First-principles data

Compound, Symmetry, Case, Method, Remark, Result, expt.
K2Li2SeTe, P4mm, -, HSE06, -, calculated band gap 3.24 eV, -
BaWF6, Fm-3m, -1% uniaxial strain along [001], PBEsol, without LO-TO splitting, highest-frequency Γ mode without LO–TO splitting 631 1/cm, -
Al₃As₂Sb, P31m, -, r2SCAN0, -, calculated band gap 2.52 eV, -
ordered MgGeP₀.₅As₁.₅, C2, -, MS2, doubtful: it includes the strain energy of another functional's geometry, heat of formation -0.34 eV atom⁻¹, -
TaVNi6, Cmmm, +2% uniaxial strain along [100], PBEsol, -, "mean density of states in a window of roughly ±0.2 eV centred on E_F 0.560 states/eV per atom; strain energy per atom 4.208 meV/atom; uniaxial stress (+ tensile, − compressive) 5.856 GPa", -
intermetallic Mg₂NiAg, P4/mmm, -, HSE06, -, calculated band gap 0.00 eV, -
ScGaSb₂S₆, Pm, -, PBEsol, -, volume 23.8 Å^3/atom, -
Si3C, R3m, at 5 GPa, r2SCAN, -, calculated band gap 0.00 eV, -
RuSbAs, P2₁/c, -, optB88-vdW, -, mean density of states in a window of roughly ±0.4 eV centred on E_F 0.702 states/eV per atom, -
CdAlSiN₃, P2₁, +1.5% biaxial strain parallel to (100), MGGAC, -, calculated band gap 2.73 eV, -
ordered ZrRhAs₀.₅P₀.₅, P-4m2, -, optB88-vdW, -, lowest zone-center optical phonon frequency (negative if imaginary) 127.2 1/cm, -
GeInSbSe, P3m1, -, rVV10, -, volume 30.5 Å^3/atom, -
LiTcCl₆ (lithium technetium chloride), C2/m, -, LDA, doubtful: it includes the strain energy of another functional's geometry, heat of formation -1.03 eV atom⁻¹, -
ordered Sn₀.₈₇₅Si₀.₁₂₅, P-43m, -, r2SCAN, -, ρ 5.379 g/cc; avg. NN distance r_NN 2.721 Å; lattice constant a 6.425 Å; average distance from the Sn site to its 4 nearest neighbors 2.802 Å, -
gamma-TiCu, -, -1.5% biaxial strain parallel to (110), optB88-vdW, -, volume 14.0 Å^3/atom, unstrained TiCu (P4/nmm): volume 14.22 Å³/atom (diffraction)
intermetallic ZrRh₂Cu, Fm-3m, -, PBEsol, -, mean density of states in a window of roughly ±0.2 eV centred on E_F 0.913 states/eV per atom; average v_F 2.579 10⁵ m/s; VRH shear modulus G 45.45 GPa; VRH-averaged elastic modulus E 126.7 GPa; single-crystal elastic constant C11 218.9 GPa; single-crystal elastic constant C12 187.3 GPa, -
Ag2ZnSnS4, I-42m, -, SevenNet-0+D3(BJ) (machine-learned potential), -, heat of formation -0.44 eV atom⁻¹, -
intermetallic LaIr, P6₃/mmc, -, PBEsol, -, lattice constant a 4.435 Å; length of lattice vector c 5.698 Å; ρ 11.33 g/cc; avg. NN distance r_NN 2.890 Å, -
LuTeF, R-3m, -, HSE06, -, calculated band gap 1.14 eV, -
Ca2Pd2CoNiP4, C222, -, rVV10, -, net magnetic moment μ 0.10 μ_B/atom, -
NaInTiF6, P312, -, r2SCAN+SOC, doubtful, m_e* 5.94 m_e, -
TiHf₂B₆ (titanium hafnium boride), P6/mmm, -, mBEEF, -, heat of formation -1.02 eV atom⁻¹, -
Sc₂Hf₂O₇ (scandium hafnium oxide), Fd-3m, -, PBEsol, -, volume 11.8 Å^3/atom, -
Cd4Mg2Se5Te, P3m1, at 0.5 GPa, r2SCAN, -, volume 28.8 Å^3/atom, -